First-principles data

Within HSE06 hybrid DFT, O9P3Ru (space group C2/c) is found to have a calculated direct band gap of 2.56 eV.

Zr5Ni2Pt (space group I4/mcm) was studied in r2SCAN meta-GGA, where its C_abs/V of a small sphere in water (400–700 nm) equals 15 μm²/μm³ and its C_abs/V of a small sphere in water (700–1350 nm) equals 4.1 μm²/μm³.

MgSbS2Cl (space group C2/m) was studied in r2SCAN+rVV10, where its pressure derivative of the band gap equals 28.2 meV/GPa, its calculated volumetric deformation potential of the energy gap equals -1.05 eV, its calculated aV (lowest direct gap) equals -1.52 eV and its bulk modulus equals 37.3 GPa.

BNi2 (space group I4/mcm) was studied in r2SCAN meta-GGA, where its ρλ along the worst axis equals 9.33 ×10⁻¹⁶ Ω m².

Within r2SCAN meta-GGA, the 119Sn Mössbauer parameters of ordered CaZn2Sn0.5Ge1.5 (space group P-4m2) is found to have an isomer shift (IS) at the Sn site relative to CaSnO3 or SnO2 of 2.09 mm/s, a Sn quadrupole splitting of 1.22 mm/s, a Vzz at the Sn nucleus of -14.7 ×10²¹ V/m² and an asymmetry parameter η of the Sn EFG tensor of 0.00.

Within HSE06 hybrid DFT, Na2Ni(SeO4)2·2H2O (space group P-1) is found to have a calculated bandgap energy of 5.31 eV.

Within r2SCAN+rVV10, InSn4Te5 (space group Immm) is found to have a N(EF) with SOC of 0.26 per eV per atom.

Li3(N2H4)(BH4)3 (space group P21) was studied in r2SCAN meta-GGA, where its cell volume per atom equals 8.2 Å3/atom. Measurements on it find a volume of 8.70 Å³/atom (298 K, diffraction).

Within r2SCAN+rVV10, Pb2CdO2BrCl (space group Cm) is found to have a mh* along b of 1.2 m_0, a mh* (4° from a) of 1.4 m_0 and a hole eff. mass (4° from ab-plane normal) of 1.6 m_0.

Within r2SCAN meta-GGA, Au6FePd5 (space group Immm) is found to have an ωp of 4.94 eV, a square root of the mean-square Fermi velocity of 5.39 ×10⁵ m/s, a resistivity–mean free path product (ρλ) of 13.4 ×10⁻¹⁶ Ω m², a lowest Drude plasma frequency of 4.82 eV, a largest principal value of ωp of 5.13 eV and an electrical resistivity times electron mean free path (ρ·λ) for transport along the best axis of 12.2 ×10⁻¹⁶ Ω m².

HfNTa (space group C2/m) was studied in r2SCAN meta-GGA, where its magnitude of the Ta quadrupole coupling constant equals 497 MHz, its max. NQR freq. (Ta) equals 106 MHz, its Vzz at the N nucleus equals -0.39 ×10²¹ V/m², its asymmetry parameter η of the N EFG tensor equals 0.50, its magnitude of the N quadrupole coupling constant equals 0.194 MHz and its max. NQR freq. (N) equals 0.170 MHz.

Within r2SCAN+U, BaMo2F8 (space group Immm) is found to have a ⟨μ_spin(Mo)⟩ including induced moments of 3 μ_B.

Within r2SCAN meta-GGA, Co2IrTa2 (space group P4/mbm) is found to have a fractional change in magnetic moment per fractional change in volume of 2.23 and a bulk modulus of 259 GPa.

CaCuSr (space group Cmcm) was studied in r2SCAN meta-GGA, where its C_abs/V of a small sphere in water (400–700 nm) equals 54 μm²/μm³ and its C_abs/V of a small sphere in water (700–1350 nm) equals 6.7 μm²/μm³.

Within r2SCAN meta-GGA, Er2Mg (space group I4/mmm) is found to have an unscreened Drude plasma energy of 3.02 eV, a smallest principal value of unscreened ħω_p of 2.79 eV, a lowest plasmon energy of 12.35 eV, a solar absorptance of an opaque sample of 42 %, a VLT (10 nm film) of 24 % and a spectral width of the hyperbolic regime of 0.00 eV.

Co4Nb2O9 (space group P-3c1) was studied in r2SCAN+U, where its per-atom electron population of the occupied Co(3d) states equals 7.2, its normalized first moment of the occupied Co 3d projected density of states about the VBM equals -2.77 eV, its per-atom electron population of the occupied Nb(4d) states equals 2.5, its normalized first moment of the occupied Nb 4d projected density of states about the VBM equals -4.69 eV, its per-atom electron population of the occupied O(2p) states equals 5.0 and its normalized first moment of the occupied O 2p projected density of states about the VBM equals -3.49 eV.